{"compound": "AgCo4Ta", "space_group": "F-43m", "system": "neutral interstitial O, cell size N_atoms = 24", "method": "r2SCAN meta-GGA", "density of electronic states g(E) within roughly 0.4 eV on either side of the Fermi level [states/eV per atom]": 0.836, "spin polarisation of the electronic states near the Fermi level [%]": -46.99, "net spin magnetic moment per cell [Bohr magnetons]": 22.73, "maximum spin magnetic moment on a single atom [Bohr magnetons]": 1.778}
{"compound": "IrPbKH6", "space_group": "P3m1", "system": "Ir-site Sn, dopant: Sn, 25%", "method": "r2SCAN meta-GGA", "a [Å]": 5.324, "c-axis length [Å]": 5.192, "mean distance between the dopant and its 6 nearest neighbours [Å]": 1.888, "per-atom volume change ΔV/V_0 [%]": 7.103}
{"compound": "In3Te4", "space_group": "R-3m", "system": "In-site Sb (site 1 of 2), 1 out of 12", "method": "HISS", "density of electronic states g(E) within roughly 0.4 eV on either side of the Fermi level [states/eV per atom]": 0.235}
{"compound": "AlLa2Mg(110) slab", "space_group": "Fm-3m", "system": "8.1 Å thick layer", "method": "r2SCAN meta-GGA", "⟨d_NN⟩ [Å]": 3.284, "film thickness (nucleus to nucleus) [Å]": 5.895, "shortest interatomic distance d_min [Å]": 3.251}
{"compound": "Ga2CaAs2O7", "space_group": "R32", "system": "O-site F (2-fold site), 1 out of 21", "method": "SevenNet-l3i5 (machine-learned potential)", "substitutional energy [eV]": -0.56}
{"compound": "Pb4Sn2S3Se3", "space_group": "P1", "system": "Ge substituting for Pb (site 4 of 4), 1 in 8", "method": "mBEEF", "remark": "doubtful: it includes the strain energy of another functional's geometry", "substitutional energy [eV]": 1.03}
{"compound": "M-YTaO4", "space_group": "C2/c", "system": "Sc substituting for Ta, 1 in 4", "method": "PBEsol+U", "calculated largest gap near E_F [eV]": 3.731, "calculated HOMO-LUMO gap [eV]": 0.126, "measured": "undoped YTaO4 (C2/c): band gap = 5.0 eV (transmittance)"}
{"compound": "Al3CuPt4Sr2", "space_group": "P-4m2", "method": "r2SCAN+SOC", "density of electronic states g(E) within roughly 0.4 eV on either side of the Fermi level [states/eV per atom]": 0.421}
{"compound": "Bi2Sr2O2Te3", "space_group": "C2/m", "method": "HSE06 hybrid DFT", "calculated largest gap near E_F [eV]": 1.338, "calculated HOMO-LUMO gap [eV]": 1.338}
{"compound": "Zn2Mg3Sr4", "space_group": "C2/m", "method": "r2SCAN meta-GGA", "calculated electronic band gap [eV]": 0.00}
{"compound": "Sn2V", "space_group": "P6_222", "method": "r2SCAN meta-GGA", "elastic constant C13 [GPa]": 54.00, "elastic constant C33 [GPa]": 223.1, "elastic constant C44 [GPa]": 58.04, "maximum spin magnetic moment on a single atom [Bohr magnetons]": 1.249, "ν_VRH": 0.255, "speed of sound (longitudinal, polycrystalline) [km s⁻¹]": 4.704}
{"compound": "W7Ta", "space_group": "P-4m2", "system": "Ta-site Ti, 1 out of 4", "method": "r2SCAN+SOC", "remark": "doubtful: it includes the strain energy of another functional's geometry", "substitutional energy [eV]": 0.07}